First-principles data

crystal  symmetry  theory  average volume per atom [Å³/atom]  observed
karrooite (MgTi2O5)  Cmcm  HSE06+D3  11.0  volume = 11.37 Å³/atom (diffraction)
monoclinic NaSbS2  C2/c  r2SCAN+D4  23.8  NaSbS2 (P-1): volume = 23.95 Å³/atom (diffraction)
rhombohedral AgBiP2Se6  R-3  DFT-HSE06  29.0  volume = 25.30 Å³/atom (293 K, diffraction)
cubic HoIr  Pm-3m  r2SCAN+rVV10  19.2  volume = 19.36 Å³/atom (diffraction)
Cu2ZnGeSe4  I-4  HSEsol  21.3  Cu2ZnGeSe4 (I-42m): volume = 21.73 Å³/atom (diffraction)
rock-salt YbP  -  revPBE+D3  20.8  volume = 21.39 Å³/atom (diffraction)
tetragonal Fe2Ge3  P-4c2  LAK  15.1  -
tetragonal LaNiO2  P4/mmm  r2SCANh  13.1  -
defect stannite HgIn2Te4  -  revPBE+D3  33.8  HgIn2Te4 (I-4): volume = 33.81 Å³/atom (diffraction)
eta′-Cu6Sn5  -  revPBE+D3  17.1  volume = 17.78 Å³/atom (diffraction)
rhombohedral RbBO2  R-3c  optB88-vdW  15.9  volume = 16.12 Å³/atom (293 K, diffraction)
cubic VO  -  r2SCAN0  9.9  volume = 8.57 Å³/atom (diffraction)
trigonal SrCd2Sb2  P-3m1  optB86b-vdW  30.3  volume = 30.04 Å³/atom (diffraction)
witherite (BaCO3)  Pnma  rev-vdW-DF2  15.1  volume = 15.23 Å³/atom (298 K, diffraction)
BN  F-43m  SCAN  5.9  volume = 5.91 Å³/atom (diffraction)
arcanite (K2SO4)  -  HSEsol  15.1  volume = 15.50 Å³/atom (diffraction)